With WC, we obtain for InScN2 (space group R3m) (remark: without LO-TO splitting) a maximum zone-center phonon frequency (no LO-TO splitting) of 586 cm⁻¹. Calculations on layered lithium niobite ((0001)-plane biaxial strain: +1%) with MACE-MPA-0 (machine-learned potential) (remark: without LO-TO splitting) yield a maximum zone-center phonon frequency (no LO-TO splitting) of 521 cm⁻¹. With DFT-PBE, we obtain for In$_2$PN (space group P$\bar{4}$m2) (under 2 GPa pressure) (remark: without LO-TO splitting) a maximum zone-center phonon frequency (no LO-TO splitting) of 428 cm⁻¹. Calculations on alpha-stannous selenide (space group Pnma) (+3.6% shear, axes [001] and [100]) with DFT (LDA) (remark: without LO-TO splitting) yield a maximum zone-center phonon frequency (no LO-TO splitting) of 183 cm⁻¹. Calculations on a sheet of AlCl3 (+1% biaxial strain in its plane) with PET-OMat-S (machine-learned potential) (remark: without LO-TO splitting) yield a maximum zone-center phonon frequency (no LO-TO splitting) of 463 cm⁻¹. Calculations on trigonal tellurium (space group P3$_2$21) (under uniaxial strain of +3.6% in the [0001] direction) with PBE+D3(BJ) (remark: without LO-TO splitting) yield a maximum zone-center phonon frequency (no LO-TO splitting) of 122 cm⁻¹. In experiments on unstrained Te (hexagonal (trigonal) tellurium, P3121), the highest zone-centre phonon is 141.1 cm⁻¹ (Raman). Calculations on ZrO2 (space group P42/nmc) with MACE-MPA-0 (machine-learned potential) (remark: without LO-TO splitting) yield a maximum zone-center phonon frequency (no LO-TO splitting) of 598 cm⁻¹. As measured, it has a highest zone-centre phonon of 648 cm⁻¹ (tetragonal, powder, Raman spectroscopy). Calculations on ordered In$_{0.5}$Ga$_{0.5}$As (space group P3m1) (lattice fixed to that of InGaP$_2$) with PET-MAD-S 1.6 (machine-learned potential) (remark: without LO-TO splitting) yield a maximum zone-center phonon frequency (no LO-TO splitting) of 285 cm⁻¹. Calculations on Sc$_2$InN$_3$ (scandium indium nitride) (space group Immm) (under 6 GPa pressure) with PET-MAD-S 1.6 (machine-learned potential) (remark: without LO-TO splitting) yield a maximum zone-center phonon frequency (no LO-TO splitting) of 577 cm⁻¹. Calculations on zirconium silicon telluride (space group P4/nmm) with PBE+D3(BJ) (remark: without LO-TO splitting) yield a maximum zone-center phonon frequency (no LO-TO splitting) of 338 cm⁻¹. With BKS (force field), we obtain for silicon(IV) oxide (space group Pna2$_1$) (under uniaxial strain of -0.8% in the [001] direction) (remark: doubtful: it relaxed to a cell whose proportions differ from the given one's by over 8%; without LO-TO splitting) a maximum zone-center phonon frequency (no LO-TO splitting) of 1271 cm⁻¹. Experimentally, unstrained SiO2 (P42/mnm) has a highest zone-centre phonon of 966.2 cm⁻¹ (Raman). Calculations on B2 GaCo with DFT (r2SCAN) (remark: without LO-TO splitting) yield a maximum zone-center phonon frequency (no LO-TO splitting) of 244 cm⁻¹.